Q: What does r²SCAN+rVV10 give for GeSSe (P3m1, trigonal)?
A: The m_e* is 0.39 mₑ.

Task: estimate the DFT (PBEsol) result for AsCu2Fe2P (P4mm, tetragonal).
Answer: cell volume per atom 11.7 Å³ per atom

Q: What does PET-OMat-S (machine-learned potential) give for CdSe2Zn (P63mc, hexagonal) (under biaxial strain of +3% in the (0001) plane, other dimensions fixed)?
A: The strain energy is 15.46 meV/atom and the mean in-plane stress σ_∥ (positive = tensile) is 2.870 GPa.

Q: What does DFT (PBEsol) give for hcp cobalt?
A: The cell volume per atom is 10.3 Å³ per atom.
Experiment gives it a volume of 11.08 Å³/atom (diffraction).

Task: estimate the DFT (PBEsol) result for GaInTe2 (I222, orthorhombic).
Answer: lattice parameter along the a axis 6.844 Å, unit cell dimension b 8.133 Å, lattice parameter c 8.198 Å, crystallographic density D_x 6.401 g/cm3, average nearest-neighbor distance ⟨d_NN⟩ 2.864 Å and smallest first-neighbour distance of tellurium 2.667 Å

Task: estimate the DFT (PBE) result for C6Mo2Ta3V (Pm, monoclinic).
Answer: lattice parameter along the a axis 5.415 Å, unit cell dimension b 3.107 Å, lattice parameter c 7.586 Å, crystallographic density D_x 11.16 g/cm3, average nearest-neighbor distance ⟨d_NN⟩ 2.150 Å and β (conventional cell) 90.14 degrees

Q: What does B3LYP give for high quartz (silica)?
A: The computed energy band gap is 7.58 eV.
In experiments on SiO2 (quartz, P3121), the band gap is 9.0 eV (approximate).

Task: estimate the DFT-LDA result for CaCdF4 (P4/mmm) (+1.6% biaxial strain in the (100) plane) (remark: doubtful).
Answer: lowest zone-center optical phonon frequency (negative if imaginary) 131.9 cm-1